We ran DFT-HSE06 on RhTi3V4S14 in P1 and found that its calculated Eg^dir is 0.78 eV.
When rhombohedral MgAl2Si2As2 in R-3m is calculated with HSE06+D3, the calculated Eg^dir is 2.31 eV, the calculated Eg (with SOC) is 0.43 eV, the density is 3.36 g/cm3 and the energy above the convex hull of competing phases is 59 meV per atom.
When CaGa2O4 in P21/m is calculated with DFT-HSE06, the calculated Eg^dir is 5.22 eV and the calculated Eg (with SOC) is 5.22 eV.
We ran r2SCAN+D4 on hexagonal MoTe2 (molybdenum ditelluride) in P-62c and found that its calculated Eg^dir is 1.16 eV. Experiment gives MoTe2 (P63/mmc) a smallest direct gap of 1.03 eV (room-temperature photoluminescence).
When rock-salt strontium selenide in Fm-3m is calculated with DFT-HSE06, the calculated Eg^dir is 3.71 eV and the calculated Eg (with SOC) is 2.92 eV. In the lab, it shows a smallest direct gap of 4.47 eV (single crystal, optical spectra) and a band gap of 3.81 eV (NaCl type, single crystal, 2 K, indirect, X conduction band to Γ valence band).
When monoclinic Gd3BiO3 in C2/m is calculated with DFT-HSE06, the calculated Eg^dir is 0.96 eV.
We ran DFT-HSE06 on rhombohedral SrSn2N2 in R-3m and found that its calculated Eg^dir is 1.73 eV and its calculated Eg (with SOC) is 1.65 eV.
We ran DFT-HSE06 on Ca4Bi2O in Pnma and found that its calculated Eg^dir is 1.15 eV.
When YTiO2N in P212121 is calculated with DFT-HSE06, the calculated Eg^dir is 2.96 eV and the calculated Eg (with SOC) is 2.96 eV.
We ran DFT-HSE06 on monoclinic CsGaS3 in P2_1/c and found that its calculated Eg^dir is 3.66 eV and its calculated Eg (with SOC) is 3.63 eV. Measurements on it find a band gap of 2.78 eV (powder, optical absorption edge).
We ran DFT-HSE06 on half-Heusler ScPtSb and found that its calculated Eg^dir is 1.40 eV and its calculated Eg (with SOC) is 0.79 eV.
We ran DFT-HSE06 on tetragonal CuBS2 in P4_12_12 and found that its calculated Eg^dir is 3.29 eV. When CuBS2 (I-42d) is measured, the optical gap is 3.61 eV (at an unstated temperature, by diffuse reflectance, on a powder).
We ran DFT-r2SCAN on monoclinic MgS2O7 (magnesium pyrosulfate) in Cc (spin-restricted) and found that its calculated Eg^dir is 6.44 eV.
We ran DFT-HSE06 on orthorhombic Cs2SiAs2 in Ibam and found that its calculated Eg^dir is 2.23 eV and its calculated Eg (with SOC) is 1.78 eV.
When orthorhombic Si5O4N4 in Pmc2_1 is calculated with DFT-HSE06, the calculated Eg^dir is 6.56 eV.
We ran DFT-HSE06 on tetragonal CdZn2BeS4 in I-42m and found that its calculated Eg^dir is 3.53 eV.
We ran DFT-HSE06 on Gd3NbO7 in Cmcm and found that its calculated Eg^dir is 4.55 eV.
We ran DFT-HSE06 on hexagonal Mg2Ti3O8 in P6_3mc and found that its calculated Eg^dir is 4.52 eV.
When monoclinic LaIn3S6 in P2_1/m is calculated with DFT-HSE06, the calculated Eg^dir is 2.02 eV, the calculated Eg (with SOC) is 1.97 eV, the density is 4.99 g/cm3 and the energy above the convex hull of competing phases is 44 meV per atom. Experimentally, LaIn3S6 (orthorhombic, Pbam) has a density of 4.1 g/cm³ (directly measured density).
We ran DFT-r2SCAN on TlTaO4 in P2/c and found that its calculated Eg^dir is 2.94 eV.
We ran DFT-HSE06 on BaBi2S4 in Pnma and found that its calculated Eg^dir is 2.26 eV, its density is 5.94 g/cm3 and its energy above the convex hull of competing phases is -45 meV per atom.
We ran HSE06+D3 on tetragonal Cd4Te2SeS in I-4 and found that its calculated Eg^dir is 1.64 eV, its calculated Eg (with SOC) is 1.46 eV, its density is 5.73 g/cm3 and its energy above the convex hull of competing phases is 13 meV per atom.
We ran DFT-HSE06 on monoclinic HfGeO4 (hafnium germanate) in C2 and found that its calculated Eg^dir is 4.88 eV and its calculated Eg (with SOC) is 4.87 eV.
When Rb3Ta5O14 in P-62m is calculated with DFT-HSE06, the calculated Eg^dir is 4.58 eV and the calculated Eg (with SOC) is 3.75 eV.
When Gd2O3 in Pbca is calculated with DFT-HSE06, the calculated Eg^dir is 5.34 eV, the density is 8.21 g/cm3 and the energy above the convex hull of competing phases is 120 meV per atom. Experimentally, Gd2O3 (C2/m) has an optical gap of 5.1 eV (roughly, at an unstated temperature, by electron energy-loss spectroscopy, on a thinned polycrystal). Experimentally, Gd2O3 (phase not stated) has a density of 7.41 g/cm³ (theoretical (fully dense)).
When double perovskite LiLa2RuO6 is calculated with DFT-HSE06, the calculated Eg^dir is 2.57 eV, the density is 6.52 g/cm3 and the energy above the convex hull of competing phases is -44 meV per atom.
When Ga4Sb3As in C2 is calculated with DFT-HSE06, the calculated Eg^dir is 0.91 eV and the calculated Eg (with SOC) is 0.70 eV. As measured, GaAs0.25Sb0.75 (alloy, F-43m) has a band gap of 0.68 eV (polycrystal, 300 K, optical).
When cubic Li4BaAl6O12 in I-43m is calculated with DFT-HSE06, the calculated Eg^dir is 4.72 eV.
We ran HSE06+D3 on rhombohedral HgCdTeS in R3m and found that its calculated Eg^dir is 0.37 eV, its density is 6.80 g/cm3 and its energy above the convex hull of competing phases is 82 meV per atom.
We ran DFT-HSE06 on K2Ge2O5 in P21/c and found that its calculated Eg^dir is 4.94 eV, its calculated Eg (with SOC) is 4.94 eV, its density is 3.12 g/cm3 and its energy above the convex hull of competing phases is 6 meV per atom.
We ran DFT-HSE06 on V2O5 in P4/n and found that its calculated Eg^dir is 2.40 eV, its density is 3.09 g/cm3 and its energy above the convex hull of competing phases is -39 meV per atom. As measured, V2O5 (Pmmn) has a smallest direct gap of 2.3 eV (powder, diffuse reflectance) and a density of 3.34 g/cm³.
We ran DFT-HSE06 on triclinic HfZr3O8 in P-1 and found that its calculated Eg^dir is 5.34 eV and its calculated Eg (with SOC) is 5.28 eV.